When S on the Se site in YSeO₃F [P2₁/c, no. 14] (1 in 4) is calculated with PBEsol, the computed widest band gap in the vicinity of the Fermi level is 3.922 eV and the computed E_LUMO − E_HOMO is 3.922 eV. We ran HSE06 on a neutral Ti-on-Si antisite in titanium orthosilicate [F-43m, no. 216] (24-atom cell) and found that its computed widest band gap in the vicinity of the Fermi level is 5.635 eV and its computed E_LUMO − E_HOMO is 5.635 eV. When Ge on the Al site (site 1 of 3) in Ga₂Al₃N₅ [R3m, no. 160] (1 in 21) is calculated with r²SCAN, the computed widest band gap in the vicinity of the Fermi level is 3.259 eV and the computed E_LUMO − E_HOMO is 0.000 eV. Experimentally, Ga2Al3N5 (alloy, P63mc) has a band gap of 5.0 eV (film, 10 K, band-edge photoluminescence peak). When a neutral Se-on-S antisite in a sheet of In₃GaSe₃S (32-atom cell) is calculated with HSE06, the computed widest band gap in the vicinity of the Fermi level is 2.372 eV and the computed E_LUMO − E_HOMO is 2.372 eV. When the neutral Na self-interstitial in sodium hexafluorotitanate [P-31m, no. 162] (27-atom cell) is calculated with DD-r²SCANH, the computed widest band gap in the vicinity of the Fermi level is 7.679 eV, the computed E_LUMO − E_HOMO is 1.123 eV, the net magnetic moment of the simulation cell (spin only) is 1 μB and the largest atomic spin magnetic moment is 0.270 μB. When wolframite-type ScNbO4 [P2/c] is calculated with HSE06, the computed widest band gap in the vicinity of the Fermi level is 5.205 eV and the computed E_LUMO − E_HOMO is 5.205 eV. Experiment gives it a band gap of 4.8 eV (monoclinic wolframite-type, powder, UV-vis diffuse reflectance). We ran OFR2 on Cd on the Na site in RbNaS [P4/nmm, no. 129] (1 in 8) and found that its computed widest band gap in the vicinity of the Fermi level is 1.986 eV and its computed E_LUMO − E_HOMO is 0.000 eV. We ran HSE06 on AlBAs₂ [P-4m2, no. 115] and found that its computed widest band gap in the vicinity of the Fermi level is 1.295 eV and its computed E_LUMO − E_HOMO is 1.295 eV. When neutral H at an interstitial site in CsClF₆ [R-3, no. 148] (24-atom cell) is calculated with RS-DDH, the computed widest band gap in the vicinity of the Fermi level is 5.213 eV, the computed E_LUMO − E_HOMO is 5.213 eV, the net magnetic moment of the simulation cell (spin only) is 1 μB and the largest atomic spin magnetic moment is 0.536 μB. We ran HSE06 on MgCd₂S₃ [Immm, no. 71] and found that its computed widest band gap in the vicinity of the Fermi level is 1.655 eV and its computed E_LUMO − E_HOMO is 1.655 eV. We ran HSE06 on Co substituting for Pd in Rb2PdCl4F2 [C2/m] (1 in 4) (remark: doubtful) and found that its computed widest band gap in the vicinity of the Fermi level is 1.279 eV. When S substituting for Se (site 2 of 2) in LaCu2BiO2Se2 [P4mm] (1 in 8) is calculated with PBEsol, the computed widest band gap in the vicinity of the Fermi level is 0.311 eV and the computed E_LUMO − E_HOMO is 0.311 eV. When a neutral Sb-on-P antisite (site 1 of 2) in Ga₇P₂Sb₅ [Cm, no. 8] (42-atom cell) is calculated with B3LYP, the computed widest band gap in the vicinity of the Fermi level is 0.229 eV and the computed E_LUMO − E_HOMO is 0.229 eV. When B₄PAsSb₂ [I-42m, no. 121] is calculated with LDA, the computed widest band gap in the vicinity of the Fermi level is 0.669 eV and the computed E_LUMO − E_HOMO is 0.669 eV. When a 2D slab of molybdenum(VI) dichloride dioxide is calculated with HSE06, the computed widest band gap in the vicinity of the Fermi level is 3.418 eV and the computed E_LUMO − E_HOMO is 3.418 eV. We ran PBEsol on P on the Se site (site 5 of 5) in Mg₂Cd₄Se₅Te [P1, no. 1] (1 in 20) and found that its computed widest band gap in the vicinity of the Fermi level is 0.842 eV and its computed E_LUMO − E_HOMO is 0.000 eV. When Cu on the Zn site in a sheet of SnZnS₂ (1 in 8) is calculated with HSE12, the computed widest band gap in the vicinity of the Fermi level is 1.582 eV, the computed E_LUMO − E_HOMO is 1.091 eV, the net magnetic moment of the simulation cell (spin only) is 1 μB and the largest atomic spin magnetic moment is 0.365 μB. When the neutral N vacancy (site 3 of 4) in SrMg₃SnN₄ [Cm, no. 8] (27-atom cell) is calculated with HSE06, the computed widest band gap in the vicinity of the Fermi level is 1.416 eV and the computed E_LUMO − E_HOMO is 0.000 eV. We ran r²SCAN on the neutral Se vacancy (site 2 of 2) in InAlSe₂ [R3m, no. 160] (28-atom cell) and found that its computed widest band gap in the vicinity of the Fermi level is 0.243 eV and its computed E_LUMO − E_HOMO is 0.000 eV. When F on the O site (site 3 of 3) in Li₃ScB₂O₆ [P2₁/c, no. 14] (1 in 24) is calculated with r²SCAN, the computed widest band gap in the vicinity of the Fermi level is 5.166 eV and the computed E_LUMO − E_HOMO is 0.000 eV. When Hf on the Ca site in calcium dialuminate [C2/c, no. 15] (1 in 4) is calculated with SCAN (remark: doubtful: the moment doesn't fit the electron count, so bands are partly filled on this k-mesh), the computed widest band gap in the vicinity of the Fermi level is 4.165 eV and the computed E_LUMO − E_HOMO is 0.000 eV. We ran Hartree-Fock on a neutral Hg-on-Cd antisite (site 3 of 6) in Cd₆HgSe₇ [R3m, no. 160] (42-atom cell) and found that its computed widest band gap in the vicinity of the Fermi level is 6.939 eV and its computed E_LUMO − E_HOMO is 6.939 eV. We ran HISS on W substituting for V in Bi4V2O11 [P-1] (1 in 4) (remark: doubtful) and found that its computed widest band gap in the vicinity of the Fermi level is 3.099 eV. When the neutral Zn vacancy (site 3 of 4) in CdZn₂Se₂Te [Cm, no. 8] (36-atom cell) is calculated with HSE06 (remark: doubtful: the run may have ended in a false, metastable or unconverged electronic or spin state), the computed widest band gap in the vicinity of the Fermi level is 1.772 eV and the computed E_LUMO − E_HOMO is 0.000 eV.